DFT results

aluminum (Fm$\bar{3}$m, no. 225), -0.5% uniaxial strain along [110] by RPBE -> V/N 16.7 A^3/atom; vs measured: unstrained Al (Fm-3m): volume = 16.60 Å³/atom (diffraction)